When ordered HfSi0.75Ge0.25 (P2/m) is calculated with DFT-PBE, the V/N is 18.0 Å³/atom.

We ran DFT-PBE on SrAl2TiO6 (P4/mmm) and found that its V/N is 10.1 Å³/atom.

We ran DFT-PBEsol on TiTa3NbC5 (R3m) (-3% strain applied along the [0001] axis) and found that its V/N is 10.6 Å³/atom.

When LaTiSbO6 (P312) is calculated with DFT-PBE, the V/N is 13.9 Å³/atom.

We ran r2SCAN+rVV10 on ReCl6 (R-3) (pressurized to 4 GPa) and found that its V/N is 20.7 Å³/atom.

When fcc Cu is calculated with DFT-PBEsol, the V/N is 11.3 Å³/atom. Experiment gives it a volume of 11.83 Å³/atom (diffraction).

We ran PET-OMat-S (machine-learned potential) on Fe2Pt3Ni3 (Pmmm) and found that its V/N is 12.6 Å³/atom.

We ran rev-vdW-DF2 on Sc2Ge2Te5 (P-3m1) (-1.2% strain applied along the [0001] axis) and found that its V/N is 28.3 Å³/atom.

We ran DFT-PBE on MgCr2O4 (Cmc21) (+0.5% strain applied along the [001] axis) and found that its V/N is 9.6 Å³/atom. As measured, unstrained MgCr2O4 (Fd-3m) has a volume of 10.33 Å³/atom (diffraction).

When K2LiCrF6 (Fm-3m) is calculated with PBE+U, the V/N is 13.4 Å³/atom.

When ordered Si0.5Ge0.5 (Imm2) is calculated with DFT-PBEsol, the V/N is 21.4 Å³/atom.

When NiAg (R-3m) is calculated with DFT-PBEsol, the V/N is 13.5 Å³/atom.

When CrWB2 (Amm2) is calculated with PET-OMat-S (machine-learned potential), the V/N is 9.5 Å³/atom.

When ordered In0.5Ga0.5Se (P63mc) is calculated with rev-vdW-DF2, the V/N is 27.4 Å³/atom.

When Bi2O3 (P-3m1) is calculated with DFT-PBEsol, the V/N is 15.2 Å³/atom. As measured, Bi2O3 (P-421c) has a volume of 16.88 Å³/atom (diffraction).

When Pb2FeTaO6 (P4/mmm) (under biaxial strain of +0.8% in the (001) plane) is calculated with PET-OMat-S (machine-learned potential) (remark: not the ground state), the V/N is 13.3 Å³/atom.

We ran GFN1-xTB (tight binding) on Al3P2As (P3m1) and found that its V/N is 21.5 Å³/atom.

When Hf3TiNb2N6 (C2/m) (-3% strain applied along the [001] axis) is calculated with DFT-PBE, the V/N is 10.9 Å³/atom.

When cubic GaAs (+3% strain applied along the [110] axis) is calculated with RPBE, the V/N is 25.6 Å³/atom. Experimentally, unstrained GaAs (F-43m) has a volume of 22.59 Å³/atom (diffraction).

When MgLaYO4 (I4mm) (at 2 GPa) is calculated with DFT (LDA), the V/N is 12.2 Å³/atom.

When Hf2N2O (I4/mmm) is calculated with DFT-PBEsol, the V/N is 17.0 Å³/atom.

When TaNiGeSi (Pmn21) is calculated with PET-OMat-S (machine-learned potential), the V/N is 14.8 Å³/atom.

We ran DFT-PBEsol on cubic GeSe and found that its V/N is 21.5 Å³/atom. In the lab, GeSe (Pnma) shows a volume of 22.91 Å³/atom (diffraction).

We ran PET-MAD-S 1.6 (machine-learned potential) on Ti2MoCN2 (Imm2) and found that its V/N is 9.9 Å³/atom.